| Compound | Symmetry | Case | Theory | Result | experiment |
|---|---|---|---|---|---|
| Ca₂O₆SnTi | P4/mmm, No. 123 | - | HSE | computed Eg (direct) 4.571 eV | - |
| NiAl2 | Fm-3m | - | PET-OMat-S (machine-learned potential) | lowest zone-center optical phonon frequency (negative if imaginary) 270.5 cm-1 | - |
| orthorhombic iron(II) disulfide | - | ε_biax = +3% in the (001) plane | HSE | computed band-gap energy 1.9 eV | - |
| B₅NP₄ | R3m, No. 160 | - | MACE-MPA-0 (machine-learned potential) | lowest zone-center optical phonon frequency (negative if imaginary) 122.9 cm-1 | - |
| MgAl2CGe | P3m1 | at 1.5 GPa | BLYP | cell volume per atom 16 Å³/atom | - |
| silver chromium disulfide | R3m, No. 160 | opposite spins on successive (101̄1) layers | GGA-PBE | largest local magnetic moment (spin contribution) 2.967 Bohr magnetons | AgCrS2 (R3m): ordered moment = 2.66 μB (for Cr, 1.5 K, neutron powder diffraction) |
| NbO₈Ti₂W | P2/m, No. 10 | ε_biax = +2% in the (010) plane | GGA-PBE | mean density of states in a window of roughly ±0.4 eV centred on EF 0.490 states/eV per atom; strain energy 9.580 meV per atom; direction-averaged in-plane stress σip (positive for tension) 7.204 GPa | - |
| GePd₂Si | Pmn2₁, No. 31 | - | GGA-PBEsol | cell volume per atom 15 Å³/atom | - |